1. NbTa2MoS8 (P-6m2): PBE+D3(BJ) E_form -1.11 eV per atom
2. cubic perovskite YAlO3 (Pm-3m), at 15 GPa: PBEsol computed band-gap energy 2.90 eV
3. Mo2SSe3 (P-6m2), -0.5% biaxial strain in the (0001) plane: HSE06@PBE computed band-gap energy 0.85 eV
4. α-germanium(II) sulfide, +1% biaxial strain in the (100) plane: PBEsol directional harmonic mean hole mass ⟨1/m_h*⟩⁻¹ 0.499 m0 [lab value: unstrained GeS (orthorhombic layered, Pnma): hole mass = 2.44 m_e (along c, 77 K, ARPES)]
5. TaWCrC (P-3m1), P-3m1 order with 0% unlike pairs: LDA mean atomic volume 12.6 Å3/atom
6. CsScCl4 (P4_2/nmc), +2% biaxial strain in the (001) plane, other dimensions held: rev-vdW-DF2 directional harmonic mean hole mass ⟨1/m_h*⟩⁻¹ 2.142 m0
7. ordered Ta0.5Nb0.5Si2 (P2): r2SCAN distance from silicon to the closest atom in its first coordination shell 2.549 Å, maximum first-shell bond length around silicon 3.336 Å
8. PbSi5N8 (R-3m), +3% biaxial strain in the (0001) plane: GFN1-xTB (tight binding) mean atomic volume 10.2 Å3/atom